compound & symmetry & case & measured & functional & remark & result \\
\hline
ordered Sn0.25Si0.5Ge0.25O2 & P1 & - & - & GGA-PBEsol & - & volume 15.4 Å³ per atom \\
α-Sn & Fd-3m & - & a = 6.47 Å (alpha, 286 K) & r²SCAN & - & lattice constant a 6.568 Å \\
ordered In0.5Ga0.5S0.5Se0.5 & Cm & - & - & PET-OMAD-S+D3(BJ) (machine-learned potential) & - & shear modulus (Hill average) 20.44 GPa; Young's modulus (Hill average) 51.84 GPa \\
hexagonal Pd2Ge & P-62m & - & a = 6.673, c = 3.386 Å (Fe2P type), density 10.69 g/cm³ (Fe2P type, X-ray density) & GGA-PBEsol & - & lattice constant a 6.712 Å; lattice constant c 3.391 Å; density 10.75 g/cm³; mean distance to the nearest neighbour 2.523 Å; mean distance from Ge to its 9 nearest neighbours 2.583 Å \\
ordered Ga0.2Al0.8Sb(100) surface & Imm2 & 6.5 Å thick & - & GGA-PBEsol & - & electron affinity 4.93 eV \\
C & Fmmm & sheet, 3 layers & C (graphene): work function 4.5 eV (monolayer, pristine, undoped) & LAK & - & work function 4.23 eV \\
Ca2MgCdF8 & Pmm2 & - & - & r²SCAN & doubtful & hole mass (harmonic mean over directions) 3.211 m_e \\
In3GaO6 & R3 & - & - & GGA-PBEsol & - & theoretical widest gap near the Fermi level 1.343 eV; theoretical gap between filled and empty levels 1.343 eV \\
GaNbO4(110) surface & C2/m & 3.6 Å thick & - & GGA-PBE & doubtful: it includes the strain energy of another functional's geometry & surface energy 0.58 J/m² \\
As2S3 & P-1 & atomically thin sheet, 1 monolayer & - & PBEsol+D3(BJ) & doubtful: it includes the strain energy of another functional's geometry & cleavage energy 0.62 J/m² \\
ordered Sc0.5In0.5N & P3m1 & titanium incorporated on the indium sublattice (site 1 of 3), 1/9 substitution & - & PBE0 & - & theoretical gap between filled and empty levels 0.000 eV \\
TiSeTe & R3m & atomically thin sheet, 1 monolayer & - & LDA & doubtful & electron affinity 5.50 eV \\
Pt2GeSi & Pmn21 & (100) surface, 7.3 Å film & - & GGA-PBE & - & surface energy 1.24 J/m² \\
NaAg3I4 & P-43m & - & - & PET-OMat-S (machine-learned potential) & - & shear modulus (Hill average) 4.18 GPa; Young's modulus (Hill average) 11.76 GPa; highest zone-centre vibration of the computed cell 148.7 cm⁻¹; energy of mixing from AgI and NaI in the F-43m structure 3.810 meV/atom \\
Si6C5Ge & P1 & neutral C-on-Si antisite (site 3 of 6), 36-atom cell & - & GGA-PBEsol & - & mean outward shift of the defect site's first shell of neighbours -0.254 Å; largest shift of a host atom 0.273 Å \\
GeSi2 & C2/m & - & - & GGA-PBEsol & - & lattice constant a 12.92 Å; lattice constant b 3.908 Å; lattice constant c 5.510 Å \\
orthorhombic Ag3Sn & - & - & a = 4.78, b = 5.968, c = 5.184 Å (diffraction, on the paper's own axes) & GGA-PBE & - & lattice constant a 4.875 Å; lattice constant b 6.101 Å; lattice constant c 5.225 Å \\
ordered In0.5Ga0.5As0.5Sb0.5(100) surface & Pmm2 & 15.3 Å thick & - & LDA & - & theoretical smallest direct gap 0.206 eV \\
InAlPAs & P3m1 & - & - & GGA-PBE & - & volume 24.9 Å³ per atom \\
La3Si3Sb & P-6m2 & - & - & GGA-PBEsol & - & density of states within about 0.4 eV of the Fermi level 0.510 states/eV per atom \\
ordered Sr2Mg0.5Zn0.5N2 & Cmmm & neutral strontium-site vacancy (site 2 of 2), cell size N_atoms = 30 & - & PBEsol+U & doubtful: the moment doesn't fit the electron count, so bands are partly filled on this k-mesh & net spin moment of the cell 1.224 μB; largest spin moment on one atom 0.217 μB \\
Sn3Si3Ge10 & Imm2 & neutral H interstitial, 32-atom cell, from the pure elements & - & GGA-PBE & - & formation energy 1.07 eV \\
In2O3 & Pbcn & (100) surface, 8.0 Å film & - & GGA-PBEsol & - & mean distance to the nearest neighbour 2.095 Å; distance between the film's outermost nuclei 6.282 Å; shortest distance between two atoms 2.062 Å \\
IrCoSi2 & P21 & (001) surface, 13.7 Å film & - & GGA-PBEsol & - & mean distance to the nearest neighbour 2.345 Å; distance between the film's outermost nuclei 12.07 Å; shortest distance between two atoms 2.284 Å \\
ScIn2GaO6(11-20) surface & P-6m2 & 6.9 Å thick & - & SevenNet-l3i5 (machine-learned potential) & - & surface energy 1.03 J/m² \\
GeSi3C3Sn & Pm & - & - & GGA-PBE & - & formation energy 0.31 eV per atom \\
ZrMoSe2Te2 & Pm & - & - & r²SCAN & doubtful: it includes the strain energy of another functional's geometry & formation energy -0.72 eV per atom \\
Na4OBr2 & I4/mmm & - & - & HSE06@PBE & - & theoretical band gap 3.81 eV \\
α-CsCl(110) surface & Pm-3m & 14.4 Å thick & bulk CsCl (Pm-3m): band gap 8.3 eV & LDA & - & theoretical band gap 4.35 eV \\
hexagonal-diamond Ge(11-20) surface & P6_3/mmc & H-capped slab of thickness 8.0 Å & - & GGA-PBE & doubtful: it includes the strain energy of another functional's geometry & surface energy relative to the bulk and H2 molecules 0.235 J/m² \\
PtNi3 & Cmmm & copper incorporated on the nickel sublattice (next to 8 Ni and 4 Pt), x_Cu = 16.7% & - & GGA-PBEsol & doubtful & net spin moment of the cell 3.5 μB \\
CeNiAs & P6_3/mmc & neutral cerium-site vacancy, 24-atom simulation cell, with respect to the elemental phases & - & r²SCAN & doubtful: it includes the strain energy of another functional's geometry & formation energy 3.54 eV \\